Computed values

ZnTe (zinc telluride) (P6$_4$22, hexagonal)
functional: DFT-LDA
theoretical band-gap energy: 0.6 eV
experimental value: ZnTe (zinc blende, F-43m): band gap = 2.25 eV

Ge$_3$N$_4$ (P31c, trigonal), +2% isotropic strain within the (10-10) plane
functional: HSE06@PBE
theoretical band-gap energy: 3.4 eV

PbAs$_2$S$_4$ (Pnma, orthorhombic), 4 GPa
functional: DFT-LDA
theoretical band-gap energy: 0.5 eV

rhombohedral perovskite CsGeCl$_3$, +1.5% strain applied along the [1-100] axis
functional: GW (G0W0@LDA)
theoretical band-gap energy: 3.8 eV

MgSbSe$_3$ (R-3, rhombohedral)
functional: PBE+D3(BJ)
theoretical band-gap energy: 0.8 eV

MgSn$_5$O$_6$ (magnesium tin oxide) (Cm, monoclinic), 3 GPa
functional: HSE06@PBE
theoretical band-gap energy: 0.9 eV

orthorhombic perovskite BaPbO$_3$, +0.8% isotropic strain within the (001) plane
functional: HSE06@PBE
remark: doubtful: the step to a band edge, which was taken from another method's bands, may not hold here
theoretical band-gap energy: 0.4 eV

Ga$_4$Al$_2$PAs$_5$ (Cm, monoclinic)
functional: DFT (PBEsol)
theoretical band-gap energy: 0.9 eV

ordered InSe$_{0.75}$S$_{0.25}$ (P3m1, trigonal)
functional: HSE06 hybrid DFT
theoretical band-gap energy: 1.1 eV

rock-salt ScP (Fm-3m, cubic)
functional: AM05
theoretical band-gap energy: 0.0 eV
experimental value: band gap = 1.1 eV

ordered HfS$_{0.5}$Se$_{1.5}$ (P-3m1, trigonal)
functional: HSE06@PBE
theoretical band-gap energy: 1.0 eV
experimental value: HfS0.5Se1.5 (alloy, P-3m1): band gap = 1.35 eV (300 K, optical absorption edge)

Hf$_2$ZrSe$_6$ (hafnium zirconium selenide) (P-3m1, trigonal)
functional: HSE06 hybrid DFT
theoretical band-gap energy: 0.8 eV

1T-IrTe$_2$
functional: DFT-LDA
theoretical band-gap energy: 0.0 eV
experimental value: IrTe2 (C2/m): band gap = 0 eV (a metal, no gap)

2H-SiC, -1.5% strain applied along the [11-20] axis
functional: PBE+D3
theoretical band-gap energy: 2.1 eV
experimental value: unstrained SiC (2H, P63mc): band gap = 3.2 eV

Ti4MoAl3 (Cm), -2% biaxial strain in the (100) plane
functional: r2SCAN meta-GGA
theoretical band-gap energy: 0.0 eV

HfTi$_4$CN$_4$ (Imm2, orthorhombic), fixed HfZr$_4$CN$_4$ cell
functional: SCAN
theoretical band-gap energy: 0.0 eV